DFT results

With DFT-r2SCAN, we obtain for the random-alloy phase of FeCo0.5Si0.5 in #221 a volume of 11.1 Å^3/atom.
With r2SCAN+U, we obtain for the random-alloy phase of Ta2V0.25Ni0.75O6 in #136 a volume of 11.4 Å^3/atom.
Calculations on a random alloy of Zn0.933Mg0.067O in P63mc with DFT-r2SCAN yield a volume of 11.8 Å^3/atom.
With r2SCAN+U, we obtain for CrTa2O6 in P42/mnm a volume of 11.3 Å^3/atom. In the lab, CrTa2O6 (P42/mnm) shows a volume of 11.64 Å³/atom (diffraction).
Calculations on a random alloy of Zr2.5Sc2.5Si3 in P63/mcm with DFT-r2SCAN yield a volume of 19.4 Å^3/atom.
Calculations on a random alloy of Ti1.5Zr1.5Si in P42/n with DFT-r2SCAN yield a volume of 18.6 Å^3/atom.
Calculations on CsTaH2Cl8 in #2 with r2SCAN+rVV10 yield a volume of 25.0 Å^3/atom.
With DFT-r2SCAN, we obtain for Zr5Te4 in #87 a volume of 25.4 Å^3/atom. Measurements on it find a volume of 24.74 Å³/atom (293 K, diffraction).
Calculations on CaCrF5 in C2/c with r2SCAN+U yield a volume of 14.1 Å^3/atom. When CaCrF5 (C2/c) is measured, the volume is 14.11 Å³/atom (diffraction).
With r2SCAN+rVV10, we obtain for a random alloy of ZnSn0.125Ge0.875As2 in I-42d a volume of 22.6 Å^3/atom.
With DFT-r2SCAN, we obtain for a random alloy of Ni1.5Cu1.5Pt in Pm-3m a volume of 12.2 Å^3/atom.
With DFT-r2SCAN, we obtain for a random alloy of Ca0.746La0.254 in Fm-3m a volume of 41.6 Å^3/atom.
Calculations on the random-alloy phase of ZrFeSi0.5P0.5 in #62 with DFT-r2SCAN yield a volume of 15.0 Å^3/atom.
With DFT-r2SCAN, we obtain for the random-alloy phase of NiAlSc (26.7% Sc) in #221 a volume of 12.8 Å^3/atom.
With DFT-r2SCAN, we obtain for Zn2Ge3O8 in #212 a volume of 10.7 Å^3/atom. When Zn2Ge3O8 (P4332) is measured, the volume is 10.65 Å³/atom (diffraction).
With DFT-r2SCAN, we obtain for cobalt arsenide in #62 a volume of 13.2 Å^3/atom. Measurements on it find a volume of 13.52 Å³/atom (diffraction).
Calculations on α-calcium pentafluoroaluminate with DFT-r2SCAN yield a volume of 13.1 Å^3/atom. As measured, it has a volume of 13.09 Å³/atom (diffraction).
With r2SCAN+rVV10, we obtain for Y2CoC in #71 a volume of 20.2 Å^3/atom.
Calculations on BaP2 in #14 with r2SCAN+rVV10 yield a volume of 26.6 Å^3/atom.
With DFT-r2SCAN, we obtain for the random-alloy phase of Mn3.75V1.25SiB2 in #140 a volume of 10.4 Å^3/atom.
With DFT-r2SCAN, we obtain for a random alloy of Ta0.25W0.75 in Im-3m a volume of 16.3 Å^3/atom.
With DFT-r2SCAN, we obtain for Y2Mo4O15 in #14 a volume of 15.9 Å^3/atom. When it is measured, the volume is 15.79 Å³/atom (293 K, diffraction).
With DFT-r2SCAN, we obtain for a random alloy of SnO1.738S0.262 in P42/mnm a volume of 13.3 Å^3/atom.
Calculations on Zn3Se2S in Cc with DFT-r2SCAN yield a volume of 21.6 Å^3/atom.